DFT results

## MgAuF5 [C2/c]
HSE06 results
calculated smallest valence-to-conduction band separation at the same k-point: 4.36 eV
calculated energy gap including spin-orbit interaction: 4.25 eV

## In4 Te3 [Pnnm]
r2SCAN results
magnetization M: 0.0 μB per atom

## Mo1 S1 Te1 [P-3m1]
HSE06 results
calculated energy gap: 0.6 eV

## Mo1 Nb2 Ru1 [Fm-3m]
r2SCAN results
density: 9.82 g/cm^3
formation energy ΔEcp relative to the most competing phases: -31 meV atom⁻¹
atomisation energy per atom: 6.48 eV atom⁻¹
DOS at EF: 0.43 per eV per atom

## hcp Ti
r2SCAN results
shear modulus G: 54 GPa
Young's modulus E: 139 GPa
expt.: shear modulus = 46 GPa (ultrasonic pulse-echo), Young's modulus = 105 GPa (alpha, polycrystal)

## La3Y2Bi3 [P63/mcm]
r2SCAN+rVV10 results
E_f: -0.9 eV atom⁻¹

## Co13 Fe4 Sm2 [R3m]
r2SCAN results
K0: 146 GPa

## BiInO2 [P63/mmc]
HSE06 results
remark: without scattering by electrons; metallic, and in good metals electrons carry most of the heat; the lattice part leaves out scattering by electrons, so may be too high
HSE06 lattice thermal conductivity in the a direction at 300 K from the phonon BTE: 6.76 W/(m K)
κ_lat along the b axis at 300 K from the phonon Boltzmann equation in HSE06: 6.76 W/(m K)
c-axis κl at T = 300 K obtained by solving the BTE at the HSE06 level: 5.86 W/(m K)
Tr(κL)/3 of the isotope-pure crystal at 300 K from the phonon Boltzmann equation with HSE06: 6.47 W/(m K)
HSE06 BTE lattice thermal conductivity κL in the best-conducting direction at 300 K: 6.76 W/(m K)

## S2 Sc4 Sn1 [Cmcm]
Meep, on r2SCAN results
wire-grid polarisation extinction ratio for 365 nm light: 20.7 dB
transmittance of the wire-grid polariser at a wavelength of 365 nm: 64 %

## S3 V1 [P21/m]
r2SCAN+rVV10 results
largest atom-resolved magnetic moment: 1.07 μ_B
saturation magnetisation μ_0M_s: 0.00 T
energy by which FM order is favored over the best competing order: -36 meV per magnetic atom

## Bi1 Mn2 O6 [P-31m]
r2SCAN+U results
magnetization M: 0.0 μB per atom

## Co1 Fe3 [P4/mmm]
r2SCAN results
average volume per atom: 11 Å³/atom